Experimentally, AlN (F-43m) has a highest zone-centre phonon of 646 cm⁻¹ (film, infrared spectroscopic ellipsometry). With PBEsol, we obtain for 3C-aluminum nitride (-1% uniaxial strain along [110]) (remark: without LO-TO splitting) a highest zone-center phonon frequency of 660 cm⁻¹.

Calculations on monoclinic ordered In0.75Ga0.25Se0.5S0.5 (Cm, monoclinic) with r2SCAN+D3(BJ) (remark: without LO-TO splitting) yield a highest zone-center phonon frequency of 295 cm⁻¹.

With r2SCAN, we obtain for InAl3P3As (Pm) (remark: without LO-TO splitting) a highest zone-center phonon frequency of 439 cm⁻¹.

With PET-OMat-S (machine-learned potential), we obtain for monoclinic GaPS2Y4 (P2/m, monoclinic) (remark: without LO-TO splitting) a highest zone-center phonon frequency of 292 cm⁻¹.

Calculations on monoclinic IrSnTe (P21/c, monoclinic) (-3% biaxial strain in the (001) plane) with r2SCAN (remark: without LO-TO splitting) yield a highest zone-center phonon frequency of 239 cm⁻¹.

With PET-MAD-S 1.6 (machine-learned potential), we obtain for Si4C3Ge (Pmm2) (+1% biaxial strain in the (001) plane) (remark: without LO-TO splitting) a highest zone-center phonon frequency of 771 cm⁻¹.

With r2SCAN, we obtain for tetragonal F8LaLi5 (I-4m2, tetragonal) (remark: without LO-TO splitting) a highest zone-center phonon frequency of 550 cm⁻¹.

With HSE06, we obtain for orthorhombic MgRh2Y2 (Immm, orthorhombic) (at 1.5 GPa) (remark: without LO-TO splitting) a highest zone-center phonon frequency of 329 cm⁻¹.